| crystal | symmetry | case | measured | functional | remark | result |
|---|---|---|---|---|---|---|
| Si: silicon with 1 As and 1 B added, and 1 Si removed, in charge state +1, structure 96c257 | - | - | - | DFT-r2SCAN | - | energy relative to the starting structure -0.30 eV |
| InP:Cd ([Cd] = 5.5×10¹⁶ cm⁻³, ε = +0.22%) | - | - | - | effective-mass theory with HSE06 parameters and dopant level | the next with an even envelope | energy difference between the ground state and the next level 10.3 meV |
| BP, doped with 10^19 cm⁻³ Be, grown at 1100 °C with anion share 0.5 | - | - | - | VASP (PBEsol with hybrid band edges) | - | log₁₀ of the valence-band hole concentration in cm⁻³ 18.76; decimal logarithm of the compensation charge density in cm⁻³ 14.72; log10 of the solid solubility limit in atoms/cm³ 18.90; thermodynamic supersaturation 0.0536 eV |
| YNb2CN2 | P-3m1, trigonal | - | - | DFT-PBE | - | volume 12.1 Å³/atom |
| MgPtAu | Pnma | (100) surface | - | DFT-r2SCAN | - | electron work function 4.35 eV |
| CrB-type ZrSi | - | (001) face | - | r2SCAN+rVV10 | - | γ_surf 2.08 J m⁻² |
| CuHgIO6 | C2/m, monoclinic | - | - | r2SCAN+rVV10 | - | volume 14.5 Å³/atom |
| Y4Sn2C | I4/mmm, tetragonal | - | - | DFT-r2SCAN | - | net magnetization 0.00 μ_B/atom |
| 3-fold VO beside both dopants in (La, Sr) co-doped polar HfO2 with Δμ(O) = −2 eV | - | - | - | Our DFT code (r2SCAN, Freysoldt) | - | thermal depth of the first trapped electron 1.30 eV; effective correlation energy U 1.09 eV; binding energy Eb 2.86 eV |
| IrB2 | R-3m | - | - | r2SCAN+rVV10 | - | mass per unit volume 12.74 g/cc; energy of cohesion 6.77 eV per atom; electronic DOS g(EF) 0.50 per eV per atom |
| NaLi2BiCl6 | R-3, rhombohedral | - | - | r2SCAN+rVV10 | - | average electron effective mass 3.00 m0 |
| NaNbMoO6 | Ima2, orthorhombic | - | - | r2SCAN+U | - | ΔEf -2.39 eV per atom |
| NbSeS2 | P21/m, monoclinic | - | - | optB86b-vdW | - | E_exf per unit area 27.9 meV/Å² |
| ZnBeTe2 | I-42d | - | - | DFT-r2SCAN | - | high-frequency dielectric constant ε∞ (r2SCAN) 7.42 |
| BN: monolayer hexagonal BN with 3 C added and 1 N removed, structure 1a25be | - | - | - | Our DFT code (PBEsol) | - | energy relative to the starting structure -0.33 eV |
| KNi12B6 | R-3m, rhombohedral | (13-41) face, ISPIN = 1 | - | DFT-r2SCAN | - | electron work function 4.44 eV |
| Ba3SrMg2Te2O12 | R3m | - | - | a search for surface states (r2SCAN) | - | theoretical extent of unoccupied surface states into the band gap 0.37 eV; theoretical intrusion of filled surface bands into the bulk gap 0.16 eV; theoretical portion of the bandgap spanned by surface states 0.52 eV |
| GaSb:Be (N_Be = 10^16.5 cm⁻³, T_growth = 700 °C, anion share = 0.5) | - | - | - | VASP (PBEsol) | in holes, at the solubility limit | log10 of the maximum achievable doping in cm⁻³ 20.40 |
| ThTeIF | P21/m, monoclinic | (001) face | - | r2SCAN+rVV10 | - | ionization potential (same functional as the slab calculation) 5.88 eV; electron affinity (EA) from the exchange-correlation functional used for the slab 3.85 eV |
| HfMoTc2 | Fm-3m | (331) surface | - | r2SCAN+rVV10 | - | γ_surf 3.38 J m⁻² |
| BaCdI4 | P4/nbm, tetragonal | - | - | HSE06+D3 | - | theoretical band gap Eg 3.65 eV |
| LaTaO2F4 | I4/m | - | - | a fit to the RPA's screening (on r2SCAN's bands) | - | screening wave vector 1.36 Å⁻¹ |
| Pd3ThSe4 | Pm-3n, cubic | (110) face | - | r2SCAN+rVV10 | - | γ_surf 0.78 J m⁻² |
| ZnTe, doped with 10^19 cm⁻³ P, grown at 1000 °C with anion share 0.1 | - | - | - | HSE (33% exact exchange) defect energies in mass action | - | log₁₀ of the valence-band hole concentration in cm⁻³ 18.98; decimal logarithm of the compensation charge density in cm⁻³ 17.49; log10 of the solid solubility limit in atoms/cm³ 19.72; thermodynamic supersaturation -0.328 eV |
| Tl3SbS4 | I-43m, cubic | - | Tl3SbS4 (P1): volume 27.74 Å³/atom (diffraction) | r2SCAN+rVV10 | - | volume 28.2 Å³/atom |
| HgPbP14 | Pnma | - | - | DFT-r2SCAN | - | net magnetization 0.00 μ_B/atom |
| ReFe4Ir | Cmmm, orthorhombic | - | - | DFT-r2SCAN | - | net magnetization 0.00 μ_B/atom |
| NaLiMoO4 | P4122, tetragonal | - | - | G0W0 with the Bethe-Salpeter equation (from r2SCAN) | - | theoretical G0W0+BSE optical gap 4.61 eV; G0W0-BSE energy of the first direct exciton 4.61 eV; theoretical exciton binding energy included in the optical gap 2.45 eV |
| ScGa6AlO12 | R3, rhombohedral | - | - | DFT-r2SCAN | - | mass per unit volume 5.79 g/cc; energy above the convex hull of competing phases 41 meV atom⁻¹; energy of cohesion 5.32 eV per atom |
| MoS2:Nb (N_Nb = 10^20.3 cm⁻³, T_growth = 700 °C, anion share = 1) | - | - | - | VASP (PBEsol) | in holes, at the solubility limit | log10 of the maximum achievable doping in cm⁻³ 20.63 |
| Ir4Hg2B3 | Amm2, orthorhombic | - | - | r2SCAN+rVV10 | - | mass per unit volume 16.67 g/cc; energy above the convex hull of competing phases 91 meV atom⁻¹; energy of cohesion 5.74 eV per atom; electronic DOS g(EF) 0.33 per eV per atom |
| BaGdPt2 | Pmn21 | - | - | DFT-r2SCAN | - | mass per unit volume 10.94 g/cc; energy above the convex hull of competing phases 44 meV atom⁻¹; energy of cohesion 5.40 eV per atom; electronic DOS g(EF) 0.52 per eV per atom |